CsCl-type LiHg (Pm-3m): theory against experiment

Volume
- calculated, r2SCAN+D3(BJ): 17.41 Å³/atom
- calculated, PBE+D3(BJ): 17.06 Å³/atom
- calculated, LDA: 16.54 Å³/atom
- calculated, GGA-PBE: 18.57 Å³/atom
- calculated, r²SCAN: 17.93 Å³/atom
- calculated, MS2: 17.42 Å³/atom
- calculated, GGA-PBEsol: 17.3 Å³/atom
- calculated, PW91: 17.43 Å³/atom
- calculated, LAK: 20.66 Å³/atom
- calculated, r2SCAN+rVV10: 17.45 Å³/atom
- calculated, PET-OMAD-S (machine-learned potential): 17.2 Å³/atom
- calculated, rVV10: 19.05 Å³/atom
- calculated, PET-OMat-S (machine-learned potential): 18.53 Å³/atom
- calculated, PET-MAD-S 1.6 (machine-learned potential): 17.92 Å³/atom
- lab: 17.76 Å³/atom (diffraction)

Formation energy
- calculated, r2SCAN+rVV10: -0.378 eV/atom
- calculated, r²SCAN: -0.379 eV/atom
- calculated, GGA-PBEsol: -0.431 eV/atom
- calculated, LAK: -0.151 eV/atom
- calculated, MACE-MPA-0 (machine-learned potential): -0.373 eV/atom
- calculated, PBE+D3: -0.436 eV/atom
- calculated, PET-OMAD-S (machine-learned potential): -0.429 eV/atom
- calculated, GGA-PBE: -0.388 eV/atom
- calculated, LDA: -0.47 eV/atom
- lab: -20.8 kcal/mol, or -0.451 eV/atom (formation enthalpy)
- lab: -88 kJ/mol, or -0.456 eV/atom (formation enthalpy)

Lattice constant a
- calculated, GGA-PBE: 3.334 Å
- calculated, r²SCAN: 3.29 Å
- calculated, GGA-PBEsol: 3.261 Å
- lab: 3.294 Å (CsCl type (B2))